r2SCAN+D3(BJ) run on CaH2O2 in P-3m1, sheet, 2 layers finished: cleavage energy = 0.5 J/m²
GGA-PBEsol run on orthorhombic NiGe, (110) facet, 8.7 Å thin film finished: density of states within about 0.2 eV of the Fermi level = 0.419 states/eV per atom
GGA-PBEsol run on CsCl-type AlNi, (110) facet, 4.0 Å thin film finished: density of states within about 0.2 eV of the Fermi level = 0.751 states/eV per atom
SevenNet-l3i5 (machine-learned potential) run on pyrite-type PdSe2 finished: volume = 21 Å³ per atom [experiment: PdSe2 (Pbca): volume 21.20 Å³/atom (diffraction)]
GGA-PBEsol run on GaSb-I finished: lattice constant a = 6.111 Å, density = 5.572 g/cm³, mean distance to the nearest neighbour = 2.646 Å, shortest distance between two atoms = 2.646 Å [experiment: a = 6.095 Å (298 K), density 5.613 g/cm³ (cubic, 298 K)]
SevenNet-l3i5 (machine-learned potential) run on ScGaAl2N4 in P4mm finished: volume = 10 Å³ per atom
PBE+D3(BJ) run on NbSeTe in P-3m1 finished: lattice constant a = 3.525 Å, lattice constant c = 12.96 Å, density = 7.132 g/cm³, mean distance to the nearest neighbour = 2.653 Å, mean spacing of the layers = 6.479 Å
GGA-PBE run on Al4PAs3 in Pmm2 finished: density = 3.306 g/cm³, mean distance to the nearest neighbour = 2.436 Å, lattice constant a = 4.014 Å, lattice constant b = 8.031 Å, lattice constant c = 5.666 Å, mean distance from Al to its 4 nearest neighbours = 2.457 Å
LDA run on rock-salt PbSe, (110) facet, 4.4 Å thin film finished: surface energy = 0.4 J/m²
PET-OMAD-S+D3(BJ) (machine-learned potential) run on HfS2 in P6_3mc finished: energy of formation = -1.7 eV per atom
MEAM (force field) run on Ni3Co2 in Immm, (001) facet, 6.1 Å thin film finished: surface energy = 2.0 J/m²
MACE-MPA-0 (machine-learned potential) run on FeTi2S2Se2 in C2/m finished: lowest optical phonon at the zone centre (negative if imaginary) = 106.7 cm⁻¹
HSE06@PBE run on AlGaAs2 in Cm, (010) facet, 6.0 Å thin film finished: ionization potential = 5.8 eV
LDA run on FeMnIn2O6 in P-6m2 finished: density of states within about 0.4 eV of the Fermi level = 0.335 states/eV per atom, spin polarisation near the Fermi level = -6.51 %, largest spin moment on one atom = 3.776 μB
GGA-PBE run on Be3MgO4 in Cm finished: bulk modulus = 171 GPa
PET-OMAD-S (machine-learned potential) run on SnSi2Ge3 in Pmn2_1 finished: volume = 23 Å³ per atom
GGA-PBEsol run on YInGa4Al2N8 in Cm finished: density = 5.465 g/cm³, mean distance to the nearest neighbour = 1.940 Å, lattice constant a = 10.53 Å, lattice constant b = 6.504 Å, lattice constant c = 7.756 Å, β of the conventional cell = 132.1 °
MACE-MPA-0 (machine-learned potential) run on Zn2CdMgO4 in Cm finished: volume = 13 Å³ per atom
PET-MAD-S 1.6 (machine-learned potential) run on Pd in Fm-3m, (110) facet, 6.8 Å thin film finished: surface energy = 1.8 J/m² [experiment: Pd (fcc, Fm-3m): mean surface energy 2.1 J/m²]
LDA run on Zn2NCl in R3m, atomically thin sheet, 1 monolayer finished: computed smallest direct gap = 0.475 eV [experiment: bulk Zn2NCl (Pna21): band gap 3.21 eV]
r²SCAN run on CrMo3N4 in P-6m2, (11-20) facet, 5.6 Å thin film (remark: doubtful) finished: surface energy = 2.4 J/m²
GGA-PBEsol run on ZrGeSi in F222, (110) facet, 4.4 Å thin film finished: surface energy = 1.6 J/m²
MACE-MPA-0 (machine-learned potential) run on HfNbCN in R3m, Zr substituting for Hf, 1 in 7 finished: substitution energy = 0.3 eV
GGA-PBEsol run on AlNiRuTi in P4mm finished: lattice constant a = 3.037 Å, lattice constant c = 5.693 Å